[PET-OMAD-S (machine-learned potential)] CsKClI [No. 123]: energy relative to the composition-weighted average of K₂ClI and Cs₂ClI in their P4/mmm forms = 38.44 meV/atom
[r²SCAN+rVV10] MnFeGa₂F₁₀ [No. 12]: theoretical bandgap = 1.54 eV
[GGA-PBEsol] CrCS [Pmn21], (100) surface, 5.8 Å film (remark: doubtful: the cells may differ in a second way, such as a distortion that only some of them made, so their differences needn't come from the stated change): distance between the top and bottom atomic planes of the slab = 5.045 Å
[HSE06@PBE] GaAlO3 [R-3], (11-20) surface, 7.4 Å film: electron affinity = 4.50 eV
[GGA-PBEsol] (100) YSc₂InN₄ surface [No. 119], 9.3 Å film: mean nearest-neighbor separation = 2.211 Å, distance between the top and bottom atomic planes of the slab = 7.137 Å, separation of the closest pair of atoms = 2.141 Å
[PET-OMat-S (machine-learned potential)] (112̄0) GaAlSb₂ surface [No. 160], 13.2 Å film: surface energy σ = 0.49 J/m²
[GGA-PBEsol] (110) B2 AuMg surface [No. 221], 13.8 Å film: mean nearest-neighbor separation = 2.794 Å, distance between the top and bottom atomic planes of the slab = 11.63 Å, separation of the closest pair of atoms = 2.749 Å
[GGA-PBEsol] (100) Ru₂Cu₃Al₅ surface [No. 12], 18.2 Å film: surface energy σ = 2.30 J/m²
[revPBE] PdNiIn3 [P3m1], (11-20) surface, 6.7 Å film: workfunction = 3.99 eV
[GGA-PBEsol] CdSnO₃ [No. 155], substitutional Al on the Cd site (Al_Cd), 1 in 6: theoretical widest DOS gap near the Fermi level EF = 0.274 eV, theoretical gap between the highest occupied and lowest unoccupied levels = 0.000 eV [experiment: undoped CdSnO3 (Pnma): band gap 3.0 eV (powder)]
[PW91] (110) IrCo₂Ni surface [No. 47], 6.3 Å film (remark: not the ground state): D(E) averaged from about 0.2 eV below to about 0.2 eV above EF = 1.417 states/eV per atom, spin polarization near the Fermi level = -35.55 %, maximum spin magnetic moment on a single atom = 1.833 Bohr magnetons
[SCAN] HfTiO₄ [No. 11] (remark: doubtful: it includes the strain energy of another functional's geometry): heat of formation = -3.55 eV atom⁻¹ [experiment: HfTiO4 (orthorhombic alpha-PbO2 type, disordered, Pbcn): formation enthalpy -2034 kJ/mol, or -3.513 eV/atom (powder, 298 K, oxide-melt solution calorimetry with tabulated oxide enthalpies)]